PET-OMat-S (machine-learned potential) predicts that NbCr3Al2C2 (space group P3m1) has a volume per atom of 12.1 A^3/atom.
r2SCAN predicts that Cs2Na2HgSb2 (space group R-3m) has a volume per atom of 45.1 A^3/atom.
PBEsol gives PtPdNi6Si4 (space group Pm) a volume per atom of 11.6 A^3/atom.
Experiment gives unstrained AuCu (P4/mmm) a volume of 14.39 Å³/atom (diffraction). rev-vdW-DF2 gives tetra-auricupride (AuCu) (-0.8% [110] uniaxial strain) a volume per atom of 14.8 A^3/atom.